First-principles data

compound  symmetry  system  functional  result  lab value
Rb2Te2  Immm  -  HSE  calculated E_g (direct) 1.52 eV  -
BaHNa2Sb  P4/mbm  -  HSEsol  calculated E_g (direct) 0.36 eV; ρ 3.82 g/cc  -
Bi2I2O8Th3  I4mm  -  HSE  calculated E_g (direct) 2.96 eV  -
O2Zr  P6_3/mmc  -  GGA-PBE  calculated E_g (direct) 0.94 eV  O2Zr (monoclinic, P21/c): smallest direct gap 5.3 eV (electron energy loss spectroscopy)
As2GeLi2Mg4  P3m1  -  HSE  calculated E_g (direct) 1.56 eV  -
AlO3P  R-3  -  HSE  calculated E_g (direct) 5.78 eV  -
ZrRhBi  F-43m  -  HSE  calculated E_g (direct) 1.79 eV  -
Ag3F12La  R3  -  r²SCAN  calculated E_g (direct) 1.86 eV  -
I7SbSi  P6_3  -  HSE  calculated E_g (direct) 2.91 eV  -
AgLa3Se7Si  P6_3  -  HSE  calculated E_g (direct) 2.53 eV; ρ 5.89 g/cc; energy above the lowest-energy combination of other phases -44 meV per atom  -
LuAc3Te6  R-3c  -  HSE  calculated E_g (direct) 1.68 eV  -
Cl6KNb  P-6c2  -  HSE  calculated E_g (direct) 3.43 eV  -
O5TeTl4  P-1  -  HSE  calculated E_g (direct) 2.49 eV  -
BeCN2  I-4m2  -  HSE  calculated E_g (direct) 5.52 eV  -
La2S2Se9Y4  Pm  no spin  r²SCAN  calculated E_g (direct) 0.87 eV  -
CdLiNaSe2  P3m1  -  r²SCANh  calculated E_g (direct) 2.21 eV; ρ 4.31 g/cc; energy above the lowest-energy combination of other phases -25 meV per atom  -
CaNO2Ta  Pna2_1  -  HSE  calculated E_g (direct) 2.66 eV  CaNO2Ta (Pnma): optical gap 2.4 eV (powder, diffuse reflectance onset)
AuBr6CuRb2  I4/mmm  -  HSE  calculated E_g (direct) 0.76 eV  -
O2Si  P4_122  -  r²SCAN  calculated E_g (direct) 6.31 eV  O2Si (P42/mnm): optical gap 8.75 eV (single crystal, 290 K, optical absorption threshold)
BiI2O2Y  P4mm  -  HSE  calculated E_g (direct) 3.11 eV  -
BeF3Li  R-3c  -  PBE0  calculated E_g (direct) 11.17 eV; ρ 2.52 g/cc; energy above the lowest-energy combination of other phases 104 meV per atom  -
NaBi3O4Cl2  Amm2  -  HSE  calculated E_g (direct) 3.78 eV  NaBi3O4Cl2 (alloy, I4/mmm): band gap 3.04 eV (UV-vis diffuse reflectance)
NaGdF4  I41/amd  -  GGA-PBE  calculated E_g (direct) 4.34 eV  -
RbGaBr4  Pnma  -  HSEsol  calculated E_g (direct) 4.66 eV; ρ 3.65 g/cc; energy above the lowest-energy combination of other phases 11 meV per atom  -
Au2Cl4Pd  P-1  -  HSE  calculated E_g (direct) 2.46 eV  -
CsNaS  P4/nmm  -  HSE  calculated E_g (direct) 3.60 eV  -
K3SbS4  I-43m  -  HSE  calculated E_g (direct) 3.44 eV  -
BLiO6Si2  C2  -  r²SCAN+rVV10  calculated E_g (direct) 6.94 eV  -
ordered ZnSn0.5Ge0.5N2  Pmn2_1  -  HSE  calculated E_g (direct) 1.94 eV  -
CsI3Sn  R-3c  -  HSE  calculated E_g (direct) 0.82 eV  -
CeO6Th2  P-3m1  -  r²SCAN+U  calculated E_g (direct) 2.33 eV  -
Se4SnTl2Zn  P4_2/mcm  -  HSE  calculated E_g (direct) 0.90 eV  -